DFT results

Formula; Symmetry; Case; Method; Remark; Result; observed
Ru2FeAl; Fm-3m; -; DFT (PBEsol); not the ground state; net spin moment 0.75 μB/atom; -
WMoRuCo5; No. 38; -; PET-OMat-S (machine-learned potential); -; average volume per atom 12.0 Å3/atom; -
PdPt3Si4; No. 2; -4.5% uniaxial strain along [100]; SevenNet-0 (machine-learned potential); -; average volume per atom 15.2 Å3/atom; -
Hf4NbC5; No. 87; -; hybrid DFT (HSE06); -; calculated bandgap energy 0.00 eV; -
CrAu5; No. 65; -1.2% uniaxial strain along [010]; TM; -; net spin moment 0.70 μB/atom; -
C12H8N2Te4; P-1; at 2 GPa; MN12-SX; -; calculated bandgap energy 0.00 eV; -
α-caesium lead iodide; No. 221; -; GLLB-SC; -; electron effective mass 0.20 m0; -
TiNb2Ge; Cmcm; -; DFT (r2SCAN); -; formation energy per atom -0.30 eV atom⁻¹; -
CoFe6Ni7; No. 123; at 1.5 GPa; PET-OMat-S (machine-learned potential); -; average volume per atom 11.0 Å3/atom; -
elemental nitrogen; No. 71; at 4.5 GPa; TASK; doubtful; direction-averaged hole mass mh (harmonic mean) 3.385 m0; -
Pt6Al; R-3; -; DFT (PBEsol); -; formation energy per atom -0.23 eV atom⁻¹; -
Y6WO12; No. 148; -; DFT (r2SCAN); -; "a-axis length 9.769 Å; cell parameter along the c axis 9.328 Å; mass density 5.875 g/cm3; average nearest-neighbor distance ⟨dNN⟩ 2.096 Å; minimum distance from W to its nearest neighbors 1.942 Å; longest W–X distance (X = first-shell neighbor) 1.942 Å"; "a = 9.751, c = 9.309 Å (diffraction); Y6WO12 (Fm-3m): density 6000 kg/m³"
zinc selenate; No. 88; +1.5% uniaxial strain along [100]; HSE06+BSE; -; "reflectance at 589 nm 10.88 %; refractive index at 589 nm 1.984"; -
Cu2Sb-type manganese aluminum germanide; No. 129; -; optB88-vdW; -; net spin moment 0.58 μB/atom; saturation moment per atom 0.567 μB (Cu2Sb type, spontaneous moment)
Ir3WO8; No. 71; -; hybrid DFT (HSE06); -; calculated bandgap energy 0.00 eV; -
Ti2AlN MAX phase; -; -1.5% biaxial strain in the (11-20) plane; MACE-MPA-0 (machine-learned potential); -; "strain energy 7.157 meV per atom; avg. in-plane stress (+ = tension) -5.909 GPa"; -
KPrS2; R-3m; -0.8% biaxial strain in the (0001) plane; DFT (PBEsol); -; "spin polarization near EF 100 %; highest spin moment of any atom 1.901 μB"; -
Mg2Fe2Ge2N; C2/m; -; OFR2; -; density of states within about 0.2 eV of the Fermi energy 0.497 states/eV per atom; -
Ta3Mn8Mg; No. 156; on the lattice of Ta3Mn8Zn; DFT (r2SCAN); -; "density of states within about 0.4 eV of the Fermi energy 0.859 states/eV per atom; spin polarization near EF 22.46 %; highest spin moment of any atom 1.896 μB"; -
AgLiWO4; No. 5; C2 order; EV93; -; direction-averaged hole mass mh (harmonic mean) 4.242 m0; -
TiTaPt2AlCu3; No. 25; -3% biaxial strain in the (001) plane; DFT (PBEsol); -; average volume per atom 13.8 Å3/atom; -
SrRh6Sn3Bi; No. 187; -; DFT (PBEsol); -; formation energy per atom -0.40 eV atom⁻¹; -
FeTeSe; P2/m; -; SCAN+rVV10; -; average volume per atom 18.6 Å3/atom; -
Ti4W5; No. 164; +2% biaxial strain in the (10-10) plane; DFT (r2SCAN); -; "density of states within about 0.2 eV of the Fermi energy 1.295 states/eV per atom; strain energy 11.40 meV per atom; avg. in-plane stress (+ = tension) 4.848 GPa"; -